[r2SCAN+U+rVV10] GeI8Mn3 in R-3m, No. 166: electron effective mass in the ab plane = 0.43 m0, effective mass of electrons along the crystallographic c axis = 0.71 m0
[r2SCAN+rVV10] C7H6AgNO2 in Pna21: electron effective mass along [010] = 6.8 m0, effective mass of electrons along the crystallographic c axis = 9.6 m0, electron effective mass m_e* along the a direction = 17 m0
[r²SCAN] Pd8Al2Se in P4/mmm: interband contribution to ε_2 at 3 eV = 10, interband contribution to ε_2 at 5 eV = 4.7
[r2SCAN+rVV10] rubidium mercury sulfide (Rb6HgS4) in P6_3mc, No. 186: energy separation between the two highest valence bands = 0.00 eV
[r²SCAN] NbFeRh2 in P4/mmm: reflectivity at 450 nm = 63 %, reflectivity at 550 nm = 66 %, reflectivity at 633 nm = 64 %, reflectivity at 650 nm = 63 %
[r2SCAN+rVV10] calcium cadmium antimonide (CaCd2Sb2) in P-3m1, No. 164: volume per atom = 28.4 Å3/atom [measured: volume 28.44 Å³/atom (diffraction)]
[r²SCAN] ruthenium aluminum boride (Ru2AlB2) in I4/mmm, No. 139: size of the Al NMR quadrupolar coupling C_Q = 1.67 MHz, highest Al NQR frequency = 0.500 MHz, EFG V_zz (B) = -1.11 ×10²¹ V/m², EFG asymmetry parameter η at the B site = 0.00, size of the B NMR quadrupolar coupling C_Q = 1.09 MHz, highest B NQR frequency = 0.545 MHz
[r2SCAN+rVV10] ZnAl2Br8 in C2/m: mean Bader effective charge Q_B of Zn = 1.09 e, mean Bader effective charge Q_B of Al = 2.36 e, mean Bader effective charge Q_B of Br = -0.73 e
[r²SCAN] Ho-In compound HoIn3 in Pm-3m, No. 221: mean Bader effective charge Q_B of Ho = 1.35 e, mean Bader effective charge Q_B of In = -0.45 e
[r2SCAN+rVV10] BaGa2S2Se2 in Cccm, No. 66: electron effective mass m* = 0.43 m0
[r²SCAN] ordered Sr1.5Ca3.5Pd2 in C2/m, No. 12: volume per atom = 31.5 Å3/atom
[r²SCAN] Pd-Au-Zn compound Pd3Au3Zn2 in P-62m, No. 189: calculated fundamental gap including spin–orbit effects = 0.00 eV
[r²SCAN] zirconium tantalum carbide (Zr2TaC3) in I4/mmm, No. 139: closest Ta–C contact distance = 2.23 Å, closest Zr–C contact distance = 2.29 Å
[r²SCAN] scandium zirconium titanium antimonide (ScZrTi2Sb2) in I4mm, No. 107: N(E_F) including spin-orbit coupling = 0.45 per eV per atom
[r²SCAN] La3Pd4Sn6 in Pnma: closest Pd–Sn contact distance = 2.62 Å, closest La–Sn contact distance = 3.31 Å, closest La–Pd contact distance = 3.36 Å
[r²SCAN] Zn-Ga-Al compound Zn5GaAl6 in C2/m, No. 12: Zn 3d orbital occupancy per atom = 9.9, E_F-referenced center of mass of the occupied Zn 3d partial DOS = -7.99 eV, Ga 4s orbital occupancy per atom = 1.3, E_F-referenced center of mass of the occupied Ga 4s partial DOS = -6.17 eV, Ga 4p orbital occupancy per atom = 2.6, E_F-referenced center of mass of the occupied Ga 4p partial DOS = -4.33 eV
[r²SCAN] Co-Ni-Pt compound Co2Ni2Pt3 in C2/m, No. 12: plasma energy ħω_p = 5.31 eV, RMS Fermi velocity = 4.13 ×10⁵ m/s, product of resistivity and mean free path = 9.29 ×10⁻¹⁶ Ω m², smallest intraband plasma frequency = 4.71 eV, ω_p,max = 6.11 eV, best-axis ρλ = 6.87 ×10⁻¹⁶ Ω m²
[r2SCAN+U] copper titanium tantalum oxide (Cu3Ti2Ta2O12) in C2/m, No. 12: Cu 3d orbital occupancy per atom = 9.2, DOS-weighted average of E − E_VBM over occupied Cu 3d states = -3.40 eV, Ti 3d orbital occupancy per atom = 1.8, DOS-weighted average of E − E_VBM over occupied Ti 3d states = -3.35 eV, Ta 5d orbital occupancy per atom = 2.3, DOS-weighted average of E − E_VBM over occupied Ta 5d states = -4.33 eV
[r²SCAN] Ta3MoCo2 in Fmm2: N(E_F) including spin-orbit coupling = 0.76 per eV per atom
[r²SCAN] Pr4Ga2O9 in P21/c (remark: 4f levels left out): E above hull = 11 meV atom⁻¹, volumetric mass density = 5.86 g cm⁻³
[r2SCAN+rVV10] rubidium promethium actinium telluride (Rb3Pm2AcTe6) in C2/m, No. 12: volume per atom = 39.9 Å3/atom
[r²SCAN] SrCa2Ga in Pnma: ρ × λ (worst axis) = 82.3 ×10⁻¹⁶ Ω m², spin polarisation of the current = 61 %
[r2SCAN+rVV10] thallium yttrium bismuth selenide (Tl3YBi2Se6) in C2/m, No. 12: calculated energy band gap = 0.98 eV
[r2SCAN+rVV10] PSbSnSr2 in P2_1/m, No. 11: electron effective mass m* = 0.21 m0